With r2SCAN, we obtain for hexagonal MgAg₆Al (P6̄m2) a phonon-induced electrical resistivity parallel to the basal plane at 300 K of 7.671 μΩ cm, a ρ_c (phonon-limited, 300 K) of 5.108 μΩ cm, a λ_ep of 0.302 and an electron MFP at 300 K of 18.68 nm.
Calculations on Rb2PdF3Cl (Amm2) (+2.25% shear strain between [001] and [010]) with SevenNet-l3i5 (machine-learned potential) yield a lowest optical-branch frequency at the BZ center (negative for an imaginary mode) of 54.17 cm⁻¹.
When LiPtAl2 (Fm-3m) is measured, the volume is 13.44 Å³/atom (diffraction). With MS0, we obtain for LiPtAl2 (Fm-3m) a mean atomic volume of 14 Å³ per atom.
Calculations on tetragonal Ta₃In (P4/mmm) (+2.4% uniaxial deformation along [001], cell otherwise fixed) with LDA yield a near-Fermi-level density of states (DOS, window half-width ≈ 0.2 eV) of 0.563 states/eV per atom, an average band velocity magnitude at E_F of 3.651 10⁵ m/s, a strain energy of 6.442 meV/atom and a uniaxial stress (tension positive) of 4.784 GPa.
With r2SCAN, we obtain for tetragonal Ni₂CuAl (I4̄m2) a phonon-induced electrical resistivity parallel to the basal plane at 300 K of 8.910 μΩ cm, a ρ_c (phonon-limited, 300 K) of 4.937 μΩ cm, a λ_ep of 0.172 and an electron MFP at 300 K of 13.41 nm.
Calculations on monoclinic Cs₂KLa₃TeSe₅ (Cm) with HSE06 (remark: doubtful: it includes the strain energy of another functional's geometry) yield a ΔE_mix vs. C2/m Cs₂KLa₃Te₆ and C2/m Cs₂KLa₃Se₆ of 5.526 meV/atom.
Calculations on trigonal In₃PSb₂ (P3m1) with rVV10 yield a near-Fermi-level density of states (DOS, window half-width ≈ 0.2 eV) of 0.064 states/eV per atom.
With vdW-DF2, we obtain for tetragonal Ba₃Sc₂S₆ (I4/mmm) a formation energy per atom of -2.5 eV/atom.
With HSE06, we obtain for tetragonal Na₂MgSiS₄ (I4̄2m) a calculated VBM–CBM gap of 4.2 eV.
With HSE06, we obtain for orthorhombic TiNbSi₂ (Pmc2₁) a calculated VBM–CBM gap of 0.0 eV.
Calculations on Al2BiSbO8 (Cmmm) with r2SCAN yield a mean atomic volume of 11 Å³ per atom.
Calculations on monoclinic ordered In₀.₂₅Ga₀.₂₅Al₀.₅Sb₀.₂₅As₀.₇₅ (Cm) with optB88-vdW yield a near-Fermi-level density of states (DOS, window half-width ≈ 0.4 eV) of 0.430 states/eV per atom.